formula & space group & method & result & lab value \\
\hline
Li4SnS3 & Pmmn & HSE06 & calculated minimum vertical gap between the valence and conduction bands 1.78 eV & - \\
Lu$_{2}$O$_{2}$(SeO$_{3}$) & Cc, #9 & HSE06 & calculated minimum vertical gap between the valence and conduction bands 4.60 eV; theoretical density 8.08 g/cm³; energy above the lowest-energy combination of other phases 109 meV per atom & - \\
Cs$_{2}$NiPt$_{2}$Se$_{4}$ & Fmmm, #69 & HSE06 & calculated minimum vertical gap between the valence and conduction bands 1.94 eV & - \\
monoclinic Cu$_{2}$GeS$_{3}$ & - & PBE & calculated minimum vertical gap between the valence and conduction bands 0.13 eV & band gap 1.59 eV (exciton photoluminescence) \\